DFT results

Compound & Symmetry & Theory & V/N [Å3/atom] & experiment \\
\hline
Ir$_{5}$Mo & C2/m & PET-OMAD-S (machine-learned potential) & 14.2 & - \\
BiSn$_{2}$In$_{2}$Sb & Pm & r2SCAN & 30.1 & - \\
Pd$_{8}$Pt & I4/mmm & r2SCAN & 14.9 & - \\
ZnCaSO & Pmm2 & MACE-MPA-0 (machine-learned potential) & 17.5 & - \\
NbTa$_{3}$N$_{4}$O$_{4}$ & C2 & PBEsol & 13.0 & - \\
La$_{6}$NSe$_{3}$S$_{2}$ & C2/m & r2SCAN & 25.8 & - \\
ZnMg$_{2}$Te$_{3}$ & Cc & HSE06 & 32.1 & - \\
YInSnBr6 & P312 & r2SCAN & 37.7 & - \\
Cu$_{3}$PS$_{2}$Se$_{2}$ & Fmm2 & SOGGA & 18.1 & - \\
Te & Pm-3m & SevenNet-0 (machine-learned potential) & 32.7 & Te (P3121): volume 33.94 Å³/atom (diffraction) \\
Sc$_{5}$CN$_{4}$ & I4/m & MACE-MPA-0 (machine-learned potential) & 11.9 & - \\
HfWO4 & P4/nmm & PBEsol & 10.2 & - \\
HoCsSe2 & R-3m & PET-OMat-S+D3(BJ) (machine-learned potential) & 31.4 & - \\
WTa$_{3}$B$_{4}$ & Cm & r2SCAN & 11.0 & - \\
CoPt3Cu3 & R3m & EAM (force field) & 13.2 & - \\
P$_{4}$N$_{6}$O & Pnnm & r2SCAN+D3(BJ)-ATM & 13.0 & - \\
IrBa$_{3}$O$_{7}$ & P4/mbm & PBEsol & 15.3 & - \\
La$_{3}$NPBi & P2$_{1}$/m & PET-OMat-S (machine-learned potential) & 31.4 & - \\
WV$_{2}$Si$_{6}$ & C222 & r2SCAN & 12.8 & - \\
Pt$_{4}$Ta & I4/m & r2SCAN & 15.6 & - \\
Al$_{4}$NiCoRu$_{2}$ & I4/mmm & r2SCAN & 12.5 & - \\
NaCuP6O16 & C2/m & HSE06 & 12.3 & - \\
Nb5Fe & Cmmm & MEAM (force field) & 16.8 & - \\
AgSrF$_{4}$ & I4/mcm & SevenNet-l3i5 (machine-learned potential) & 16.1 & - \\
HgMg2S2Se & Cm & r2SCAN & 24.8 & - \\
RuHf$_{2}$Si$_{2}$ & P4/mbm & PBEsol & 15.9 & - \\
Y$_{3}$AsS$_{2}$ & Immm & r2SCAN+rVV10 & 22.1 & - \\
PbBiRu & Fdd2 & r2SCAN+rVV10+SOC & 24.0 & - \\
Hf$_{2}$La$_{2}$O$_{5}$Se$_{2}$ & I4/mmm & PBEsol & 18.1 & - \\
PbZrO3 & R3c & LDA & 13.7 & PbZrO3 (Pbam): volume 14.27 Å³/atom (100 K, diffraction) \\
HfSrPbS$_{4}$ & Cmmm & r2SCAN & 25.7 & - \\
In$_{2}$CoFeTi$_{4}$ & P-1 & r2SCAN & 16.6 & - \\